Benchmark for C18H16Cl2N2O10 (P-1)

Volume: calculated: r2SCAN+rVV10 9.9 Å³/atom | measured: 10.48 Å³/atom (136 K, diffraction)